| crystal | symmetry | case | theory | calculated band gap [eV] | lab value |
|---|---|---|---|---|---|
| TaWSi4 | Cmmm | - | PBEsol | 0.00 | - |
| hcp elemental silver | P63/mmc | - | revPBE | 0.00 | Ag (phase not stated): band gap 0 eV (a metal, no gap) |
| PtTe | P63/mmc | at the lattice parameters of ZrTe | r2SCAN | 0.00 | unstrained PtTe (R-3m): band gap 0 eV (a metal, no gap) |
| AlSb | F-43m | +3% uniaxial strain along [110], other dimensions held | HSE06 | 1.62 | unstrained AlSb (zincblende, F-43m): band gap 1.65 eV |
| ZrPtGe | F-43m | - | LDA | 1.25 | - |
| CaAlSiH | P3m1 | - | HSE06@PBE | 0.74 | - |
| rhombohedral LaAlO3 | R-3c | at 4.5 GPa | HSE06@PBE | 5.86 | LaAlO3 (perovskite, R-3c) at ambient pressure: band gap 5.6 eV |
| zinc(II) selenide | - | +1% (111) biaxial strain | LDA | 1.00 | unstrained ZnSe (zincblende, F-43m): band gap 2.7 eV (298 K) |